PBE predicts that Y2Zn2Ge2Te in R-3m, No. 166 has an E_form of -0.7 eV per atom.
r2SCAN gives ZrTiRe2 in Fm-3m an E_form of -0.3 eV per atom.
In the lab, BeCO3 (phase not stated) shows a formation enthalpy of -245 kcal/mol (298.15 K). r2SCAN+rVV10 predicts that BeCO3 in P21/c, No. 14 has an E_form of -2.0 eV per atom.
r2SCAN+U predicts that TlMnF6 in P-1, No. 2 has an E_form of -2.4 eV per atom.
r2SCAN+rVV10 gives LiTlSe2 in I-42d an E_form of -0.7 eV per atom.
r2SCAN gives YPd2Al in P63/mmc an E_form of -1.0 eV per atom.
HSE06 gives TlCuZrSe3 in Cmcm, No. 63 an E_form of -1.0 eV per atom.
In the lab, Ta5Si3 (I4/mcm) shows a formation enthalpy of -76 kcal/mol (298 K). r2SCAN gives hexagonal Ta5Si3 in P63/mcm, No. 193 an E_form of -0.5 eV per atom.
r2SCAN predicts that SrFe4B4 in P42/n, No. 86 has an E_form of -0.1 eV per atom.
r2SCAN predicts that MoP5 in P21/m has an E_form of -0.2 eV per atom.
r2SCAN+rVV10 gives Tl3As2Cl9 in P-3m1, No. 164 an E_form of -1.0 eV per atom.
Measurements on NbB2 (P6/mmm) find a formation enthalpy of -219 kJ/mol (298 K, calorimetry). PBE gives AlB2-type NbB2 in P6/mmm, No. 191 an E_form of -0.7 eV per atom.
r2SCAN+rVV10 predicts that K2TeSe3 in P-3 has an E_form of -0.8 eV per atom.
r2SCAN+rVV10 gives Li2TiS3 in C2/m, No. 12 an E_form of -1.6 eV per atom.
r2SCAN+rVV10 predicts that KCuSe in P-6m2, No. 187 has an E_form of -0.8 eV per atom.
r2SCAN predicts that CaZnFe2O6 in R3, No. 146 has an E_form of -1.8 eV per atom.
PBE gives TaPt in Cmcm an E_form of -0.6 eV per atom.
r2SCAN predicts that YIrPb in P-62m, No. 189 has an E_form of -0.7 eV per atom.
HSE06 predicts that Ca2TiGeO6 in I4/m, No. 87 has an E_form of -2.8 eV per atom.
r2SCAN predicts that Cu3VTe4 in Fmm2, No. 42 has an E_form of -0.2 eV per atom.
r2SCAN+U predicts that Tl3Cr4O12 in R3, No. 146 has an E_form of -1.6 eV per atom.
r2SCAN predicts that Sr2MnOsO6 in P4/m, No. 83 has an E_form of -2.3 eV per atom.
PBE gives Bi2GeO4F2 in I4/mmm, No. 139 an E_form of -1.6 eV per atom.
PBE predicts that Cs2MnSnTe4 in I-42m has an E_form of -0.6 eV per atom.
r2SCAN+rVV10 predicts that ThSiTe in I4/mmm, No. 139 has an E_form of -1.0 eV per atom.
r2SCAN+rVV10 gives Bi2Sn3I6 in R-3m an E_form of -0.4 eV per atom.
r2SCAN predicts that Chevrel-phase PbMo6Se8 has an E_form of -0.6 eV per atom.
HSEsol gives LiAlS2 in I-42d, No. 122 an E_form of -1.4 eV per atom.
r2SCAN+rVV10 gives Te2S7 in C2, No. 5 an E_form of 0.1 eV per atom.
r2SCAN+U predicts that VB3O6 in P-1 has an E_form of -2.6 eV per atom.
r2SCAN gives Hf6PdSb in Fm-3m, No. 225 an E_form of -0.3 eV per atom.
r2SCAN+rVV10 gives Ba2GeS4 in Pnma, No. 62 an E_form of -1.7 eV per atom.